When BaTiO3 (perovskite) is measured, the band gap is 3.2 eV (approximate, undoped). GW (G0W0 from PBE) predicts that rhombohedral BaTiO3 (R3m) has a calculated band gap of 4.26 eV.

HSE06@PBE gives PbZrO3 (Amm2) a calculated band gap of 3.65 eV.

LDA predicts that Pb4SiIBr3 (P-43m) has a calculated band gap of 0.00 eV.

HSE06 predicts that ordered Zn0.5Hg0.5S (P-4m2) (+1.5% uniaxial strain along [100]) has a calculated band gap of 1.62 eV.

HSE06@PBE gives Ca2BiTaO6 (I4/m) (on the lattice of Sr2BiTaO6) a calculated band gap of 3.83 eV.

rSCAN predicts that Pb3Si (P-4m2) has a calculated band gap of 0.00 eV.

PBE+D3(BJ) predicts that B2NP (Pmm2) has a calculated band gap of 0.45 eV.

In the lab, HgSe (F-43m) shows a band gap of 0.0 eV (zero-gap material). PBE+D3(BJ) predicts that cinnabar-type HgSe (P3221) (remark: doubtful) has a calculated band gap of 0.55 eV.

GGA-PBE predicts that ordered Zr0.25Ti0.75Si2 (Cm) has a calculated band gap of 0.00 eV.

optB88-vdW gives ordered Sn0.1Ge0.7Si0.2 (R3m) (+1% biaxial strain in the (0001) plane) a calculated band gap of 0.00 eV.

revPBE predicts that PbGe2SnTe5 (P3m1) (+1% biaxial strain in the (0001) plane) has a calculated band gap of 0.00 eV.

r²SCAN gives Nb3VC3Si (P3m1) (-3% uniaxial strain along [1-100], other dimensions held) a calculated band gap of 0.00 eV.

Experiment gives unstrained BaCd2P2 (P-3m1) a band gap of 1.46 eV (powder, photoluminescence). HSE06@PBE gives BaCd2P2 (P-3m1) (-2.4% biaxial strain in the (0001) plane, other dimensions held) a calculated band gap of 1.50 eV.

HSEsol predicts that Tl2BiSbSe4 (C2/m) (-2% biaxial strain in the (010) plane) (remark: doubtful: the step to a band edge, which was taken from another method's bands, may not hold here) has a calculated band gap of 0.25 eV.

GGA-PBEsol gives Ge5As3 (Pm-3m) a calculated band gap of 0.00 eV.

In experiments on unstrained FeSi (B20, P213), the band gap is 0.06 eV (approximate value). HSEsol predicts that B20 FeSi (+1.6% biaxial strain in the (001) plane, other dimensions held) (remark: doubtful: the k-points may have missed a band edge, or a crossing of bands) has a calculated band gap of 1.42 eV.

HSE06 predicts that ZrSiTe (P4/nmm) (-0.5% biaxial strain in the (100) plane) has a calculated band gap of 0.00 eV.

r²SCAN predicts that SiSn (P63mc) has a calculated band gap of 0.45 eV.

HSE06@PBE gives a two-dimensional (2D) nanosheet of InSb3Se6 a calculated band gap of 1.01 eV.

GFN1-xTB (tight binding) gives ordered W0.75Mo0.25Se2 (Pmm2) (-1% biaxial strain in the (010) plane) a calculated band gap of 1.21 eV.

HSE06@PBE gives M'-LuTaO4 (+2% uniaxial strain along [010]) a calculated band gap of 6.09 eV.

In the lab, In0.5Ga0.5As (alloy, F-43m) shows a band gap of 0.72 eV (polycrystal, 300 K, direct, n = 5e16 to 2.5e18 cm-3, photoconductivity). GGA-PBE predicts that ordered In0.5Ga0.5As (P3m1) (+3% biaxial strain in the (11-20) plane, other dimensions held) has a calculated band gap of 0.00 eV.

HSE06@PBE predicts that Ga2AlP3 (P3m1) has a calculated band gap of 2.16 eV.

HSE06 predicts that AlB3N4 (Imm2) (at 8 GPa) has a calculated band gap of 4.49 eV.

LDA gives stannite Cu2CdSiTe4 (at 8 GPa) a calculated band gap of 0.49 eV.

GGA-PBE gives Fe6CoPd (Amm2) (on the lattice of Fe6CoNi) a calculated band gap of 0.00 eV.

HSE06@PBE gives collinsite (Ca2MgH4P2O10) a calculated band gap of 7.50 eV.

r²SCAN gives GePtS2Se2 (P2/m) a calculated band gap of 0.47 eV.

r²SCAN0 gives InAlPSb (R3m) (on the lattice of InGaPSb) a calculated band gap of 1.52 eV.

Experiment gives BN (P63/mmc) a band gap of 6.4 eV (hexagonal, approximate). rev-vdW-DF2 gives h-BN a calculated band gap of 3.53 eV.

GW (G0W0 from PBE) gives Y2O2Se (I4/mmm) (at 6 GPa) a calculated band gap of 3.60 eV.

As measured, GeS (Pnma) has a band gap of 1.77 eV (298 K). rVV10 predicts that GeS (Fm-3m) (remark: doubtful: the gap is so narrow that the bands may be crossed or inverted) has a calculated band gap of 0.12 eV.